| Compound | Symmetry | Case | Method | Remark | Volume per atom [Å3/atom] | expt. |
|---|---|---|---|---|---|---|
| Sr₂SI₂ | R-3m | - | HSE06+D3 | - | 37.6 | - |
| ordered CdSnAs₀.₅Sb₁.₅ | C2 | - | r²SCAN | - | 33.2 | - |
| ordered Bi₂Te₂Se₀.₅S₀.₅ | P2/m | - | rVV10 | - | 33.4 | - |
| K2PdS2 | Cmc21 | - | GGA-PBEsol | - | 24.3 | - |
| rubidium potassium thallium iodide (Rb₂KTlI₄) | P2/m | - | r²SCAN | - | 47.4 | - |
| ordered GeS₀.₅Se₀.₅Te | Imm2 | - | GGA-PBEsol | - | 23.6 | - |
| β-silicon nitride | - | at 9 GPa | r²SCAN+rVV10 | - | 10.0 | Si3N4 (P63/m) at ambient pressure: volume = 10.39 Å³/atom (150 K, diffraction) |
| scandium nickel platinum antimonide (Sc₂NiPtSb₂) | P-4m2 | - | WC | - | 19.9 | - |
| V-Mn-Ir-Ni compound VMnIrNi | Pmmm | - | r²SCAN | doubtful | 12.8 | - |
| ordered Pt₄PdZn₀.₅Hg₀.₅ | I4/mmm | - | r²SCAN | - | 15.4 | - |
| ZrSi₂C₃ | Pmm2 | - | GGA-PBEsol | - | 12.1 | - |
| ordered Mg₀.₅Zn₀.₅S₀.₇₅Se₀.₂₅ | P3m1 | - | r²SCAN | - | 21.9 | - |
| AgAuAl2O4 | P-3m1 | 2 + 2 superlattice | r²SCAN | - | 11.1 | - |
| ordered AlP₀.₆Sb₀.₄ | R3m | -3% biaxial strain in the (10-10) plane | r²SCAN+D3(BJ) | - | 22.6 | - |
| scandium lead titanium oxide (Sc₂PbTiO₆) | R3 | - | GGA-PBEsol | - | 12.3 | - |
| silver zinc lead telluride (Ag₂ZnPbTe₄) | I-42m | at 4 GPa | r²SCAN | - | 30.5 | - |